Ti10B5CSi4 (Pm, monoclinic), ε_[100] = -0.5%, uniaxial by PET-MAD-S 1.6 (machine-learned potential) => volume 13.2 Å³ per atom
MnFe2Pt2Co5 (P4mm, tetragonal) by DFT-PBEsol => volume 11.8 Å³ per atom
RuTi2O6 (P312, trigonal) by DFT-r2SCAN => net moment 0.22 μB per atom
2H-WSe2 (P63/mmc), +3.38% shear strain between [1-100] and [11-20] by GFN1-xTB (tight binding) (remark: doubtful) => mean electron mass 0.60 electron masses
CaMg5Se6 (C2/m, monoclinic), (100) plane strained biaxially by +1.6% by DFT-r2SCAN => hole mass (harmonic mean over directions) 0.423 m_e, energy relative to the unstrained cell 4.405 meV/atom, mean in-plane stress, positive in tension 2.054 GPa
CoPt4Cu3 (I4/mmm, tetragonal) by BLYP => density of states within about 0.4 eV of the Fermi level 0.971 states/eV per atom, largest spin moment on one atom 1.864 μB
Tl5AuO2Se (P4/mmm, tetragonal) by WC => calculated band gap 0.00 eV
LiTiRhPb (F-43m, cubic) by PET-OMat-S (machine-learned potential) (remark: without LO-TO splitting) => top optical phonon 368 cm⁻¹
SrAg2 (P6/mmm, hexagonal) by DFT-r2SCAN => energy of formation -0.28 eV per atom
Mg2LaPt (Cmcm, orthorhombic) by r2SCAN+SOC (remark: doubtful: it includes the strain energy of another functional's geometry) => energy of formation -0.74 eV per atom
ErAlH6 (R-3m, rhombohedral) by DFT-HSE06 => largest spin moment on one atom 2.943 μB
Sb4SSeTe4, sheet, +1% uniaxial strain along a shortest lattice vector by DFT-PBEsol => calculated band gap 0.78 eV
TiCo (Pnma, orthorhombic) by DFT-r2SCAN => density of states within about 0.2 eV of the Fermi level 0.854 states/eV per atom, shear modulus (Hill average) 46.29 GPa, Young's modulus (Hill average) 127.4 GPa, Poisson's ratio (Hill average) 0.376, longitudinal speed of sound in a polycrystal 5.844 km/s, transverse speed of sound in a polycrystal 2.603 km/s [experimental value: TiCo (Pm-3m): shear modulus = 54 GPa, Young's modulus = 143 GPa]
Ca2MgRu2 (Immm, orthorhombic) by DFT-PBEsol (remark: without LO-TO splitting) => top optical phonon 332 cm⁻¹
cubic perovskite SrNbO3 (Pm-3m) by BLYP => calculated band gap 0.00 eV
CaMg (Pm-3m, cubic) by DFT-PBEsol => volume 30.2 Å³ per atom
MgSc2GeO6 (R3, rhombohedral) by MACE-MPA-0 (machine-learned potential) => shear modulus (Hill average) 85.44 GPa, Young's modulus (Hill average) 216.4 GPa, elastic constant C11 295.0 GPa, elastic constant C12 125.0 GPa, elastic constant C13 81.79 GPa, elastic constant C33 238.4 GPa
wurtzite ZnTe, (11-20) plane strained biaxially by +1.5% by DFT-HSE06 => calculated smallest direct gap 1.966 eV, hole mass (harmonic mean over directions) 0.290 m_e, energy relative to the unstrained cell 3.097 meV/atom, mean in-plane stress, positive in tension 1.349 GPa [experimental value: ZnTe (P63mc): band gap = 2.3 eV (nanostructure, micro-photoluminescence of single nanowires at room temperature); unstrained ZnTe (phase not stated): hole mass = 0.6 m_e (weighted average)]
MoMn2B4 (Immm) by optB86b-vdW => net moment 0.50 μB per atom
Fe2PtNiN (P4/mmm, tetragonal) by rVV10 => net moment 1.23 μB per atom
Ba3ZnSe4 (R-3c, rhombohedral), uniaxially strained by +1.6% along [0001], zero transverse strain by B1WC => onset of strong absorption (10 per μm) 3.513 eV, reflectance at 589 nm 16.50 %, refractive index at 589 nm 2.368, extinction coefficient at 589 nm 0.000, refractive index at 193 nm 2.278, extinction coefficient at 193 nm 1.838
BaSrCa2S8 (P422) by DFT-r2SCAN (remark: doubtful: two programs disagree under PBEsol) => mean electron mass 0.61 electron masses
SrHg5P4 (P-3m1, trigonal) by DFT-r2SCAN => density of states within about 0.2 eV of the Fermi level 0.235 states/eV per atom
NbW2Mo8 (C2/m), -1.6% biaxial strain in the (010) plane by DFT-r2SCAN => density of states within about 0.4 eV of the Fermi level 0.503 states/eV per atom, energy relative to the unstrained cell 14.46 meV/atom, mean in-plane stress, positive in tension -9.290 GPa